Calculated properties

DFT (r2SCAN) gives Fe2PtPd (space group Pmm2) (spins alternating (010) planes) a net magnetization of 0.05 μB per atom.
DFT (PBEsol) predicts that MoGe2C3 (space group P63mc, No. 186) (keeping the MoSi2C3 lattice) has a DOS within ~0.4 eV of E_F of 0.235 states/eV per atom.
PBE+D3(BJ) predicts that ScGaS3 (space group P3m1, No. 156) (P = 0.5 GPa) has a V/N of 20.7 A^3/atom.
DFT-LDA gives Sr2ZrRuO6 (space group P4/mbm, No. 127) (+2% uniaxial strain parallel to [110]) a DOS within ~0.4 eV of E_F of 0.374 states/eV per atom, a strain energy per atom of 3.229 meV/atom and an axial stress under uniaxial loading (tensile positive) of 4.280 GPa.
hybrid DFT (HSE06) predicts that a 2D sheet of GaN has a calculated smallest direct gap of 3.684 eV.
GFN1-xTB (tight binding) predicts that B2NP (space group P-6m2) (remark: doubtful: it relaxed to a cell whose proportions differ from the given one's by over 8%) has a bulk modulus K of 108 GPa.
RPBE predicts that MnFe3Pt2Ni2 (space group Pmmm, No. 47) has a net magnetization of 1.75 μB per atom.
DFT-LDA gives TiPtNi2Si4 (space group Pm) a cell parameter a of 5.577 Å, a unit cell dimension b of 3.056 Å, a c of 6.242 Å, a ρ_calc of 7.380 g/cm³, an average nearest-neighbor distance of 2.363 Å and a cell angle beta (conventional cell) of 90.80 degrees.
DFT (PBE) predicts that Ir2Pd (space group I4/mmm, No. 139) (-3% uniaxial strain parallel to [001]) has a DOS within ~0.2 eV of E_F of 1.261 states/eV per atom, a strain energy per atom of 10.36 meV/atom and an axial stress under uniaxial loading (tensile positive) of -7.797 GPa.
DFT (PBEsol) gives NbP (space group I41md, No. 109) (ε_biax = -3% in the (001) plane) (remark: without LO-TO splitting) a maximum zone-center phonon frequency (no LO-TO splitting) of 406 cm^-1. Experimentally, unstrained NbP (I41md) has a highest zone-centre phonon of 391 cm⁻¹ (single crystal, Raman at room temperature).
revPBE predicts that cubic GaAs (ε_biax = -1.5% in the (001) plane) (remark: doubtful: the gap is so narrow that the bands may be crossed or inverted) has a calculated smallest direct gap of 0.143 eV. Experiment gives unstrained GaAs (cubic, F-43m) a band gap of 1.42 eV (direct).
DFT (PBE) predicts that ScNbO4 (space group Cmmm, No. 65) has a formation energy from the elements of -3.05 eV atom⁻¹.
DFT (r2SCAN) gives CsKH6HfO6 (space group R3, No. 146) an electron effective mass m* of 0.46 m₀.
PET-OMat-S (machine-learned potential) gives Cu2CoSnSe4 (space group I-42m, No. 121) (under biaxial strain of +2.4% in the (110) plane, other dimensions fixed) a strain energy per atom of 11.69 meV/atom and a mean in-plane stress σ_∥ (positive = tensile) of 3.185 GPa.
rVV10 gives Au2CuSn3 (space group P63/mcm) (remark: doubtful: it includes the strain energy of another functional's geometry) a formation energy from the elements of -0.06 eV atom⁻¹.
DFT (r2SCAN) gives MgCd3ZnTe5 (space group Cm, No. 8) (ε_biax = -2% in the (001) plane) a V/N of 32.9 A^3/atom.
Stillinger-Weber (force field) gives Zn2Hg2SeTe3 (space group Cm, No. 8) a bulk modulus K of 52 GPa.
optB88-vdW gives a 2D sheet of ZrNBr a lowest ω_opt(Γ) (< 0 if imaginary) of 42.03 cm^-1.
revTPSS gives CrS (space group P63/mmc, No. 194) a DOS within ~0.2 eV of E_F of 0.668 states/eV per atom, a mean Fermi speed of 2.843 10⁵ m/s and a highest spin moment of any atom of 2.666 μB. In the lab, CrS (monoclinic, C2/c) shows an ordered moment of 3.4 μB (for Cr, neutron diffraction).
HSE06@PBE predicts that beta-tridymite SiO2 (+0.8% uniaxial strain parallel to [0001]) has a calculated VBM–CBM gap of 7.13 eV. In experiments on unstrained SiO2 (phase not stated), the band gap is 9.0 eV (300 K).
DFT (PBEsol) predicts that MgZn2O3 (space group C2/m, No. 12) has a distance from magnesium to the closest atom in its first coordination shell of 2.102 Å and a first-shell Mg bond distance (max.) of 2.115 Å.
PET-OMat-S (machine-learned potential) predicts that TaCo2Ni (space group Pmm2, No. 25) has a lowest ω_opt(Γ) (< 0 if imaginary) of 105.4 cm^-1.
PW91 gives Mo6C5 (space group C2/m, No. 12) (under biaxial strain of +1.6% in the (001) plane, other dimensions fixed) a DOS within ~0.4 eV of E_F of 0.613 states/eV per atom.
GFN1-xTB (tight binding) gives HfSi7C8 (space group Pm, No. 6) (remark: doubtful) an electron effective mass m* of 3.79 m₀.